First-principles data

Crystal	Symmetry	Method	Result	expt.
Li2PbGeS4	I-42m	LDA	unit cell dimension a 6.421 angstrom; c-axis length 7.593 angstrom	a = 6.522, c = 7.76 Å
B2 ScAu	-	HSE06	unit cell dimension a 3.391 angstrom	a = 3.369 Å (experimental lattice constant quoted from earlier work)
A15 Zr3Au	-	BLYP	unit cell dimension a 5.601 angstrom	a = 5.482 Å (A15)
CrB-type nickel monoboride	-	MS2	unit cell dimension a 2.934 angstrom; b lattice parameter 7.318 angstrom; c-axis length 2.937 angstrom	a = 2.925, b = 7.396, c = 2.966 Å (diffraction, on the paper's own axes)
gadolinium silver germanide (GdAgGe)	P-62m	LDA	unit cell dimension a 7.003 angstrom; c-axis length 4.167 angstrom	a = 7.165, c = 4.234 Å (diffraction)
intermetallic LaV2Al20	Fd-3m	RPBE	unit cell dimension a 14.693 angstrom	a = 14.623 Å (293 K, diffraction)
vacancy-ordered double perovskite Cs2TeBr6	Fm-3m	HSE06+D3	unit cell dimension a 10.792 angstrom	a = 10.873 Å (diffraction)
calcium dicarbide	I4/mmm	revPBE+D3	unit cell dimension a 3.843 angstrom; c-axis length 6.361 angstrom	a = 3.87, c = 6.37 Å (C11, CaC2 type, form stable below 480 C)
dipotassium dimolybdate	P-1	BLYP	unit cell dimension a 7.157 angstrom; b lattice parameter 7.520 angstrom; c-axis length 7.861 angstrom; interaxial angle alpha 80.79 degrees; β 69.55 degrees; interaxial angle gamma 85.61 degrees	-
ZnTa2O6	P42/mnm	HSE06	unit cell dimension a 4.744 angstrom; c-axis length 9.191 angstrom	-
PrNi5	P6/mmm	HSEsol	unit cell dimension a 4.930 angstrom; c-axis length 3.887 angstrom	a = 4.948, c = 3.973 Å (CaCu5 type)
intermetallic MnNi	P4/mmm	PBE+D3	unit cell dimension a 2.519 angstrom; c-axis length 3.560 angstrom	a = 2.6, c = 3.55 Å (L1_0, small primitive tetragonal cell)
intermetallic CaBi2	Cmcm	HSE06	unit cell dimension a 4.783 angstrom; b lattice parameter 17.137 angstrom; c-axis length 4.527 angstrom	a = 4.721, c = 4.619 Å (ZrSi2-type orthorhombic, 273 K, Cmcm setting, powder X-ray diffraction, on the paper's own axes)
tetragonal Na3SbS4	P-421c	PBE0	unit cell dimension a 7.172 angstrom; c-axis length 7.340 angstrom	a = 7.167, c = 7.299 Å (298 K, powder XRD)
Ba2YTaO6	Fm-3m	r²SCAN+D4	unit cell dimension a 8.444 angstrom	a = 8.423 Å (powder, X-ray diffraction)
CsCl-type caesium iodide	-	r²SCAN+D3	unit cell dimension a 4.564 angstrom	a = 4.56 Å (CsCl type (B2), 298 K)
hcp rhenium	P6_3/mmc	optB86b-vdW	unit cell dimension a 2.765 angstrom; c-axis length 4.461 angstrom	a = 2.76, c = 4.45 Å (hcp (A3), 298 K)
skutterudite iridium triantimonide	-	PBE+D3	unit cell dimension a 9.293 angstrom	a = 9.253 Å
spinel CuRh2S4	Fd-3m	r²SCANh	unit cell dimension a 9.786 angstrom	a = 9.72 Å (spinel)
demicheleite-(I) (BiSI)	Pnma	PBEsol	unit cell dimension a 8.455 angstrom; b lattice parameter 4.126 angstrom; c-axis length 10.318 angstrom	a = 8.516, b = 4.176, c = 10.264 Å (powder, 300 K, synchrotron XRD, on the paper's own axes)
EuGa2Se4	Fddd	PBEsol	unit cell dimension a 12.706 angstrom; b lattice parameter 20.976 angstrom; c-axis length 21.193 angstrom	a = 12.736, b = 21.336, c = 21.579 Å (diffraction, on the paper's own axes)
spinel zinc manganese oxide	-	AM05	unit cell dimension a 5.673 angstrom; c-axis length 9.262 angstrom	a = 5.72, c = 9.225 Å (tetragonal distorted spinel)
Ag2PdO2	Immm	SCAN	unit cell dimension a 3.001 angstrom; b lattice parameter 4.546 angstrom; c-axis length 9.934 angstrom	a = 3.008, b = 4.555, c = 9.898 Å (diffraction, on the paper's own axes)
Na7Co2O6	C2/c	revPBE+D3	unit cell dimension a 14.562 angstrom; b lattice parameter 5.713 angstrom; c-axis length 10.511 angstrom; β 106.30 degrees	-